ordered TaPtGe₀.₅Si₀.₅ in Pmc2₁ by HSE06 hybrid DFT → formation energy per atom -0.7 eV per atom
monoclinic CBr4 in C2/c by PET-OMAD-S+D3(BJ) (machine-learned potential) → mean atomic volume 27 A^3/atom [measured: volume = 31.88 Å³/atom (diffraction)]
ordered In₀.₄Al₀.₆P₀.₄Sb₀.₆ in R3m by PET-MAD-S 1.6 (machine-learned potential) → polycrystalline shear modulus in the Voigt-Reuss-Hill approximation 27.67 GPa, VRH Young's modulus 71.14 GPa, C11 94.37 GPa, C12 36.13 GPa, C13 31.65 GPa, C33 110.9 GPa
ordered CrTa₀.₅Nb₀.₅C₂ in Imma, Imma chemical order, 62% hetero-pairs by r2SCAN meta-GGA (remark: not the ground state) → DOS within ~0.4 eV of EF 0.309 states/eV per atom, spin polarisation in the vicinity of the Fermi level 27.39 %, highest spin magnetic moment among all atomic sites 2.398 μ_B, ΔE vs. P2/m order 19.30 meV/atom